Crystal; Space group; System; lab value; Method; Remark; Result
Li3DyAs2; P-3m1; -; -; DFT-r2SCAN; -; mean atomic volume 17.4 Å^3/atom
Ni31GeO32; Pm-3m, No. 221; -; -; r²SCAN+U; -; "shear modulus 103 GPa; modulus of elasticity in tension 266 GPa"
Hf8N; Pnnm; (011) surface; -; DFT-r2SCAN; -; E_vac − E_F 3.62 eV
X1-erbium monosilicate; -; -; -; DFT-r2SCAN; -; ΔE_f -3.69 eV/atom
LuAP perovskite(112) surface; -; -; -; DFT-r2SCAN; -; valence band maximum below the vacuum level 6.62 eV
Co8Ga7Ge5; P1, No. 1; -; -; DFT-r2SCAN; the magnetic order is undecided; magnetic moment 0.05 Bohr magnetons per atom
Lu6Nb2C7(211) surface; Fm-3m, No. 225; -; -; DFT-r2SCAN; -; surface energy σ 1.83 J m-2
iron dititanate; Cmcm, No. 63; -; volume = 11.62 Å³/atom (diffraction); DFT-r2SCAN; -; mean atomic volume 11.4 Å^3/atom
Al7Te8I3Cl2; P1, No. 1; -; -; r²SCAN+D4; -; "calculated smallest direct band-gap energy E_g,dir 2.10 eV; calculated band gap with SOC 2.02 eV"
chalcopyrite-type zinc germanium phosphide; -; -; -; derived from HSE06+D3, and from the study of doping limits (r²SCAN, against HSE06's band edges); -; energy difference between the n-type and p-type doping limits 1.79 eV
Sc10C5Sb4HF; P-3m1, No. 164; -; -; DFT-r2SCAN; -; "shear modulus 64 GPa; modulus of elasticity in tension 160 GPa"
La2PdPb6; Fm-3m; -; -; DFT-r2SCAN; -; "volumetric mass density 10.14 g/cc; atomization energy per atom 3.62 eV/atom; total DOS at the Fermi energy 0.635 per eV per atom"